First-principles data

compound & symmetry & case & theory & remark & top zone-centre optical mode [cm^-1] & observed \\
\hline
rutile GeO$_2$ & - & - & rigid-ion Morse (force field) & without LO-TO splitting & 975 & highest zone-centre phonon 873 cm⁻¹ (rutile-type, 300 K, micro-Raman spectroscopy) \\
ScGaN2 & P3m1 & - & PBEsol & without LO-TO splitting & 617 & - \\
W$_2$VN$_3$ & Immm, no. 71 & - & MACE-MPA-0 (machine-learned potential) & not the ground state; without LO-TO splitting & 617 & - \\
wurtzite CdS & P6$_3$mc, no. 186 & - & revTPSS & without LO-TO splitting & 285 & CdS (F-43m): highest zone-centre phonon 246 cm⁻¹ (film, 4.1 nm, 100 K, in situ resonant Raman) \\
rock-salt AlN & - & (111) biaxial strain, ε = -0.8% & PBE+D2 & without LO-TO splitting & 480 & AlN (F-43m): highest zone-centre phonon 646 cm⁻¹ (film, infrared spectroscopic ellipsometry) \\
InSc$_5$N$_6$ & P-6m2, no. 187 & - & PBEsol & without LO-TO splitting & 621 & - \\
CdCu$_4$O$_5$ & Cm, no. 8 & - & PET-OMat-S (machine-learned potential) & without LO-TO splitting & 451 & - \\
ordered CdS$_{0.5}$Te$_{0.5}$ & P3m1, no. 156 & +4.5% equibiaxial strain in (0001), other strain components zero & Stillinger-Weber (force field) & without LO-TO splitting & 319 & - \\
NbP & P63/mmc & - & PBE & without LO-TO splitting & 382 & NbP (non-centrosymmetric body-centred tetragonal (NbAs type), I41md): highest zone-centre phonon 389.2 cm⁻¹ (single crystal, 300 K, polarized micro-Raman) \\
Nb$_4$CN$_3$ & Cmmm, no. 65 & - & MACE-MPA-0 (machine-learned potential) & without LO-TO splitting & 563 & - \\
Na$_6$PBi & P-6m2, no. 187 & (0001) biaxial strain, ε = +2.25% & PET-OMAD-S (machine-learned potential) & without LO-TO splitting & 213 & - \\
Li$_3$LaBi$_2$ & P-3m1, no. 164 & - & PBEsol & without LO-TO splitting & 358 & - \\
CuCoPtNi & Pmmm, no. 47 & - & PET-OMat-S (machine-learned potential) & without LO-TO splitting & 235 & - \\
ordered Si$_{0.5}$Ge$_{0.5}$ & P6$_3$mc, no. 186 & (0001) biaxial strain, ε = -1.5% & LDA & without LO-TO splitting & 511 & Si0.5Ge0.5 (diamond-type random alloy, Fd-3m): highest zone-centre phonon 490 cm⁻¹ (film, 300 K, Raman scattering) \\
LiBa6Sc & P-6m2 & - & PET-MAD-S 1.6 (machine-learned potential) & without LO-TO splitting & 170 & - \\
1T-RhTe$_2$ & - & - & PBE & without LO-TO splitting & 181 & - \\
Sn$_2$BiNbO$_6$ & Amm2, no. 38 & - & MACE-MPA-0 (machine-learned potential) & without LO-TO splitting & 779 & - \\
In$_5$Al$_2$NAs$_6$ & Imm2, no. 44 & - & PET-OMAD-S+D3(BJ) (machine-learned potential) & without LO-TO splitting & 401 & - \\
ordered W$_{0.5}$Mo$_{0.5}$ & Cmmm, no. 65 & -4.5% equibiaxial strain in (001), other strain components zero & PBEsol & without LO-TO splitting & 286 & - \\
W2MoSi6 & C222 & +2% biaxial strain in the (001) plane & PBEsol & without LO-TO splitting & 422 & - \\
HP3-SiS$_2$ & - & (001) biaxial strain, ε = +0.8% & PET-OMAD-S (machine-learned potential) & without LO-TO splitting & 539 & unstrained SiS2 (bulk chain structure of edge-sharing tetrahedra, Ibam): highest zone-centre phonon 630 cm⁻¹ (Raman) \\
Co3Ni2Si10 & Immm & - & PET-OMat-S (machine-learned potential) & without LO-TO splitting & 387 & - \\
ordered In$_{0.5}$Al$_{0.5}$P$_{0.5}$As$_{0.5}$ & P3m1, no. 156 & - & PET-MAD-S 1.6 (machine-learned potential) & without LO-TO splitting & 404 & - \\
PdNiGe$_2$ & P4mm, no. 99 & - & MACE-MPA-0 (machine-learned potential) & without LO-TO splitting & 212 & - \\
HgAl$_2$S$_4$ & Fd-3m, no. 227 & - & PBE & without LO-TO splitting & 415 & - \\
α-HfNBr & - & - & PBE+D3(BJ) & without LO-TO splitting & 679 & - \\
CoMn & Pm-3m, no. 221 & - & MEAM (force field) & without LO-TO splitting & 227 & - \\
α-quartz SiO$_2$ & P3$_2$21, no. 154 & pressure: 1.5 GPa & LDA & without LO-TO splitting & 1139 & SiO2 (P3221) at ambient pressure: highest zone-centre phonon 1157 cm⁻¹ (1.5 K, infrared reflectivity fit) \\
Th$_2$SbO$_2$I & P4mm, no. 99 & - & MACE-MPA-0 (machine-learned potential) & without LO-TO splitting & 339 & - \\
Fe$_4$PtNi$_3$ & P4/mmm, no. 123 & - & EAM (force field) & without LO-TO splitting & 295 & - \\
Na2Pt & P63/mmc & +1% biaxial strain in the (10-10) plane & PBE & without LO-TO splitting & 217 & - \\
ordered ZrSi$_{0.5}$Ge$_{0.5}$ & Pmmm, no. 47 & - & PBEsol & without LO-TO splitting & 328 & - \\